HSE06+D3 run on pyrite-type manganese disulfide (remark: D3 may have made this false) finished: calculated band gap = 2.12 eV; vs measured: band gap = 2.0 eV (approximate value quoted from Zhou et al.)
rVV10 run on C40 vanadium disilicide finished: longitudinal speed of sound = 8.92 km/s, transverse speed of sound = 5.65 km/s, Debye temperature = 789 K; vs measured: longitudinal speed of sound = 8.76 km/s (by ultrasonic measurement), transverse speed of sound = 5.54 km/s (by ultrasonic measurement), Debye temperature = 660 K (calorimetric, low-temperature specific heat)
AM05 run on half-Heusler HfCoSb finished: bulk modulus = 157 GPa
revPBE+D3 run on Heusler Ni2VSn (space group Fm-3m) finished: volume = 13.2 Å³ per atom; vs measured: volume = 13.74 Å³/atom (diffraction)
rVV10 run on Gd5Si3 (space group P63/mcm) finished: spin moment of Gd = 7.14 μB
RPA run on rock-salt ThN (space group Fm-3m), on the r2SCAN structure finished: formation energy = -1.50 eV per atom; vs measured: formation enthalpy = -93.5 kcal/mol (single crystal, 298 K)
BEEF-vdW run on chromium gallium carbide (space group P63/mmc) finished: volume = 11.4 Å³ per atom
r2SCAN run on wurtzite cadmium selenide (space group P63mc) finished: lattice constant a = 4.343 Å, lattice constant c = 7.075 Å; vs measured: a = 4.3 Å (hexagonal, point group 6mm, single crystal)